First-principles data

- YLu3O8 (Cm): DFT-HSE06 calculated E_gap 5.90 eV
- As2 Mg1 (No. 11): TASK density of states within about 0.2 eV of the Fermi energy 0.056 states/eV per atom
- Ga2 Se2 Te1 (No. 109): DFT-HSE06 mean atomic volume 29.5 Å^3/atom; vs lab value: volume 28.26 Å³/atom (diffraction)
- 4Hb-TaS2 (P63/mmc), -2.25% biaxial strain in the (11-20) plane: r2SCAN+D3(BJ) minimum optical phonon frequency ω_min at the Γ point (imaginary modes negative) 23.17 cm⁻¹
- C1 Y3 Zn1 (No. 221): DFT-PBEsol mean atomic volume 22.4 Å^3/atom
- As1 Ba4 Bi1 Cd2 Sb2 (No. 6): DFT-PBEsol minimum optical phonon frequency ω_min at the Γ point (imaginary modes negative) 42.90 cm⁻¹
- Al1 B1 Ga2 N4 (No. 111): TASK harmonic mean of the directional hole effective masses 0.631 mₑ
- F6 Mg1 Ti1 (No. 225): DFT-PBEsol B_0 81 GPa
- ordered Cd₀.₇₅Zn₀.₂₅Se (No. 160): HSEsol calculated minimum direct band gap 1.505 eV
- ordered Cs₀.₇₅K₀.₂₅AgO (No. 1): HLE16 mean electronic dielectric constant ε_∞ 2.643, orientationally averaged refractive index in the long-wavelength limit 1.626
- ordered Si₀.₂₅Ge₀.₇₅S (No. 8): vdW-DF3-opt2 (remark: doubtful: the cell's symmetry or starting geometry may have kept it from a lower structure) calculated E_gap 0.00 eV
- Ba1 Li2 Se2 (No. 139): PBEsol+D3 harmonic mean of the directional hole effective masses 0.515 mₑ
- Ag2FeSnS4 (Fmm2): DFT (LDA) (remark: doubtful: it includes the strain energy of another functional's geometry) ΔE_f -0.31 eV/atom; vs lab value: Ag2FeSnS4 (phase not stated): formation enthalpy -330.18 kJ/mol (298 K, EMF)
- As1 Au2 Cu1 Te4 (No. 121): DFT-HSE06 mean atomic volume 29.3 Å^3/atom
- Br2 H1 K1 (No. 166), uniaxial [11̄00] strain of -2.4%: PET-OMat-S (machine-learned potential) strain energy E_s 0.420 meV atom⁻¹, σ (uniaxial, tension positive) -0.141 GPa
- Rh6 Ta1 W1 (No. 187): DFT-PBEsol elastic stiffness c33 586.2 GPa, elastic stiffness c44 136.7 GPa, Poisson's ratio (Voigt–Reuss–Hill average) 0.281, polycrystalline P-wave velocity 5.967 km/s, speed of sound (shear waves, polycrystal) 3.291 km/s, Debye temperature from elastic constants 452.7 K
- Au1 Cu1 Rb2 Se2 (No. 12): DFT-HSE06 calculated minimum direct band gap 2.389 eV
- Cl6 Li2 Re1 (No. 148): PBEsol+SOC net magnetization 0.32 μ_B/atom
- ordered Ba₀.₈Ca₀.₂Se (No. 139): DFT-r2SCAN (remark: doubtful) electron band mass 0.44 mₑ
- C6 Ta5 Ti1 (No. 164): PET-OMat-S (machine-learned potential) elastic stiffness c44 209.7 GPa, Poisson's ratio (Voigt–Reuss–Hill average) 0.253, polycrystalline P-wave velocity 6.516 km/s, speed of sound (shear waves, polycrystal) 3.748 km/s, Debye temperature from elastic constants 555.9 K
- As1 Fe1 S1 (No. 14), at 4.5 GPa: DFT-PBEsol B_0 186 GPa; vs lab value: As1 Fe1 S1 (P21/c): bulk modulus 123 GPa (powder, synchrotron X-ray diffraction in a diamond anvil cell to 28.2 GPa)
- Ga4 In1 Mg1 S8 (No. 216), uniaxial [111] strain of -2%: DFT-r2SCAN mean atomic volume 19.9 Å^3/atom
- CsCl-type BaTe, -1.5% biaxial strain in (001), no Poisson relaxation: DFT-r2SCAN strain energy E_s 5.588 meV atom⁻¹, average of the two in-plane principal stresses (tension taken as positive) -1.508 GPa
- Ag1 As1 Ca1 O4 (No. 63): optB88-vdW mean atomic volume 14.3 Å^3/atom
- 3R-MoSe2 (R3m), -0.8% uniaxial strain along [0001]: rev-vdW-DF2 mean atomic volume 20.3 Å^3/atom
- Ba1 Pd1 Zn2 (No. 166): vdW-DF-cx density of states within about 0.2 eV of the Fermi energy 0.600 states/eV per atom, mean Fermi speed 4.907 10⁵ m/s
- Cd1 F6 Pb1 (No. 148), (0001) in-plane biaxial strain of +3%: DFT-r2SCAN (remark: without LO-TO splitting) highest optical phonon frequency at Γ 543 cm⁻¹
- Cs1 Sc1 Se2 (No. 166): evGW0@r2SCAN calculated minimum direct band gap 3.669 eV
- ordered C₂Si₀.₅Ge₂.₅ (No. 8): PET-OMat-S (machine-learned potential) mean atomic volume 13.8 Å^3/atom
- ordered Ga₀.₂Al₀.₈Sb (No. 82): DD-PBE0 calculated E_gap 1.54 eV; vs lab value: Ga0.2Al0.8Sb (alloy, F-43m): band gap 1.49 eV (300 K, cast ingot, p-type 8.6e17 to 2.8e18 cm-3, optical)
- Gd1 O4 Sr1 (No. 8): DFT-r2SCAN mean atomic volume 15.4 Å^3/atom
- Al1 O6 Pb1 Sn1 Ti1 (No. 6): OFR2 (remark: doubtful: the cell and its end members may not have kept one structure) ΔH_mix relative to PbTi₂SnO₆ (Amm2) and PbAl₂SnO₆ (Amm2) 61.74 meV atom⁻¹